First-principles data

compound & symmetry & system & experimental value & theory & result \\
\hline
rock-salt SrTe & - & +3% biaxial strain in the (001) plane & - & DFT-PBEsol & lowest zone-center optical phonon frequency (negative if imaginary) 94.70 cm^-1; ⟨ε$_{∞}$⟩ 6.052 \\
InBAs2 & P-4m2 & - & - & DFT-PBEsol & Θ$_{D}$ (elastic) 335.6 K \\
AlAsGa$_{3}$P$_{3}$ & Amm2 & +2.4% uniaxial strain along [100] & - & GFN1-xTB (tight binding) & mean atomic volume 23 Å³/atom \\
β-Ti & - & - & volume = 17.68 Å³/atom (298 K, diffraction) & DFT (LDA) & mean atomic volume 16 Å³/atom \\